[RPBE] Hf₂Cd (No. 139): volume = 22.6 A^3/atom
[PET-OMAD-S (machine-learned potential)] ZnAl₄ (No. 68): formation energy = 0.11 eV/atom
[r2SCAN+rVV10] KNa₂SbCl₆ (No. 83): hole effective mass m_h* harmonically averaged over directions = 0.480 m₀
[GFN1-xTB (tight binding)] hexagonal-diamond Ge (No. 194), +1.2% (101̄0) biaxial strain: volume = 24.7 A^3/atom; vs measured: unstrained Ge (Fd-3m): volume = 22.64 Å³/atom (298 K, diffraction)
[PET-OMAD-S (machine-learned potential)] YSc2InN4 (Cm), +1.5% uniaxial strain along [100]: E(ε) − E(0) = 2.509 meV per atom, stress along the uniaxial loading direction (positive for tension) = 4.357 GPa
[DFT (PBEsol)] SnPbS₂ (No. 74): formation energy = -0.50 eV/atom
[HSE06@PBE] SiSbAsO₇ (No. 173), +2.4% biaxial (112̄0) strain at constant perpendicular cell length: calculated E_gap = 3.58 eV
[LAK] Pb3SnTi2O9 (Cm) (remark: doubtful): electron effective mass = 1.52 m₀
[DFT (PBE)] Cd₃InPAs₂ (No. 187), in the Zn₃InPAs₂ lattice: ⟨d_NN⟩ = 2.535 Å, average distance from the Cd site to its first coordination shell = 2.526 Å
[DFT (PBEsol)] KYF4 (R-3m): electron effective mass = 0.55 m₀
[GFN1-xTB (tight binding)] AlB₇N₈ (No. 25) (remark: doubtful: it relaxed to a cell whose proportions differ from the given one's by over 8%): volume = 10.8 A^3/atom
[GFN1-xTB (tight binding)] Y₃Si₆N₁₁ (No. 100), +1% (001) biaxial strain: calculated E_gap = 0.53 eV